DFT results

Compound	Space group	System	Method	Remark	V/N [Å3/atom]	experiment
NbHf3N4	No. 221	-	r2SCAN	-	11.3	-
B4NP2As	No. 38	at 4 GPa	r2SCAN	-	10.5	-
GaAl2B2As5	Imm2	-	PBEsol	-	18.8	-
ZrTiN2	R-3m	-0.8% biaxial strain in the (0001) plane	PBE	-	10.8	-
Al2Ga2PAs3	No. 115	-	rev-vdW-DF2	-	22.9	-
Ni2CoGeSi2	No. 6	-	PET-OMat-S (machine-learned potential)	-	12.0	-
rock-salt GeSe	-	+3% biaxial strain in the (001) plane	MACE-MPA-0 (machine-learned potential)	-	23.9	unstrained GeSe (Pnma): volume 22.91 Å³/atom (diffraction)
hexagonal close-packed Ru	-	+0.75% biaxial strain in the (0001) plane	GFN1-xTB (tight binding)	-	14.2	unstrained Ru (P63/mmc): volume 13.55 Å³/atom (diffraction)
Zn2SeTe	R3m	-	CHGNet 0.3.0 (machine-learned potential)	-	26.6	-
Ti2ZrBa3O9	No. 38	-	PBEsol	-	13.2	-
NbVTl6O8	No. 38	-1.6% biaxial strain in the (001) plane	PBE	-	21.6	-
NiAs-type VP	-	-	PET-OMat-S (machine-learned potential)	-	13.3	volume 13.62 Å³/atom (diffraction)
ZnNi3La2Eu	No. 63	-	PBE+U	-	21.4	-
TiAlHf2C4	No. 47	-0.5% uniaxial strain along [100]	LDA	-	11.0	-
PbSiCSn	Cm	at 0.5 GPa	PET-OMAD-S (machine-learned potential)	-	20.4	-
Se	P3121	-	r2SCAN	doubtful: it relaxed to a cell whose proportions differ from the given one's by over 8%	28.8	volume 26.10 Å³/atom (diffraction)
NiPd	No. 166	-	EAM (force field)	-	13.2	-
As3Sb	No. 6	at 1 GPa	r2SCAN	-	24.3	-
Cu2S	No. 166	-	PBEsol+D3(BJ)	-	17.2	Cu2S (P43212): volume 15.02 Å³/atom (diffraction)
rhombohedral Sb	R-3m	-	PBEsol	-	29.5	volume 29.99 Å³/atom (78 K, diffraction)
fluorite-type SrF2	-	+1% biaxial strain in the (110) plane	WC	-	16.0	unstrained SrF2 (Fm-3m): volume 15.54 Å³/atom (diffraction)
Pt2CoRh	No. 12	+2% uniaxial strain along [001]	SevenNet-l3i5 (machine-learned potential)	-	14.5	-
Nb3AlC2	P63/mmc	-	PET-OMAD-S (machine-learned potential)	-	13.3	-
Ni4SiGe3	No. 6	-	PBEsol	-	12.8	-